Simulation summary

- byströmite (MgSb2O6), start: r²SCAN: G0W0@r2SCAN smallest vertical quasi-particle gap at the G₀W₀ level with an r²SCAN reference 3.95 eV, r2SCAN-based G0W0 direct–fundamental gap difference 0.00 eV [expt.: optical gap 4.3 eV (powder, optical)]
- potassium cobalt sulfide (KCoS2) (space group P63/mmc): r2SCAN+rVV10 crystal density 3.73 g/cc, E_coh 3.84 eV/atom
- NiAs-type PtSb (space group P63/mmc): DFT-PBE crystal density 12.25 g/cc, energy above the convex hull of competing phases -11 meV per atom, E_coh 4.52 eV/atom, D(EF) 0.49 per eV per atom
- calcium ruthenium silicide (CaRuSi) (space group P4/nmm), (001) slab: DFT-PBE E_surf 0.41 J/m2
- HgInIO6 (space group P321), (10-10) slab: r2SCAN+rVV10 ionisation energy I at the semilocal level 8.13 eV, electron affinity χ from a semilocal functional 7.33 eV
- LiBO2 (space group Pna21): DFT-r2SCAN calculated Eg 8.82 eV [expt.: LiBO2 (P21/c): optical gap 7.56 eV (vacuum-UV transmission cutoff)]
- Ge in Cu at 620 °C: VASP (PBE) migration barrier for solute–vacancy exchange 0.471 eV, relaxation volume per solute atom 4.47 Å³, overall activation energy for diffusion of solute atoms 1.64 eV, log₁₀[D_solute/(cm² s⁻¹)] -11.02
- Si53Se (space group F-43m): DFT-r2SCAN average volume per atom 20.2 Å^3/atom
- (0001) facet of Os (400 °C, 100 Pa): VASP (RPBE) minimum exchange energy with the second layer 0.00 eV, activation energy for O + H 1.48 eV, barrier for the reaction of OH with atomic hydrogen 0.95 eV, log₁₀ of the cleaning time t_clean in s 1.07
- barium magnesium zinc iodide (BaMgZnI6) (space group Pc): r2SCAN+rVV10 calculated Eg 3.15 eV
- SnO2 (space group P-31m): r2SCAN+rVV10 net spin moment 0.00 μB per atom
- layer of CdSe on +2.5%-strained GaInAs2, starting with the cation plane: VASP (PBE) (remark: positive if it keeps its carrier in the second material) valence band offset 1.01 eV, CBO -0.100 eV
- rubidium yttrium arsenide (Rb3YAs2) (space group Ibam): r2SCAN+rVV10 calculated Eg 1.03 eV
- yttrium niobium silicide (YNbSi) (space group P4/nmm), compare: mixture: DFT-PBE PBE-optimized volume 20.84 Å^3/atom, PBE formation energy -0.655 eV/atom, largest atom-resolved magnetic moment from GGA-PBE 0.18 μ_B
- Ti2CCl2 (space group R-3m): rev-vdW-DF2 crystal density 3.85 g/cc, energy above the convex hull of competing phases -105 meV per atom, D(EF) 0.33 per eV per atom
- magnesium gallium oxide (MgGa2O4) (space group R3m): DFT-r2SCAN net spin moment 0.00 μB per atom